Ga3Cd3K2 (R3m) | PW91 | calculated band gap 0.0 eV
WMgSr2O6 (I4/m), +1% biaxial strain in the (001) plane | DFT-PBEsol | calculated band gap 3.0 eV [observed: unstrained WMgSr2O6 (I4/m): optical gap = 3.6 eV (at room temperature, from the onset of optical absorption)]
Bi3La2Ba3 (P-4m2) | PBE+D3(BJ) | calculated band gap 0.0 eV
HfSnO4 (P-421m), on the lattice of SnGeO4 | DFT-PBE | calculated band gap 4.0 eV
ScAl2N3 (Cm), +2.4% uniaxial strain along [100] | HSEsol | calculated band gap 4.7 eV
GaAl3P2As2 (Pm), -1% biaxial strain in the (001) plane | DFT-HSE06 | calculated band gap 2.0 eV
Pb2HfSnO6 (Pmm2) | PW91 | calculated band gap 2.3 eV
CdMgNF (P3m1), at 1.5 GPa | DFT (LDA) | calculated band gap 0.0 eV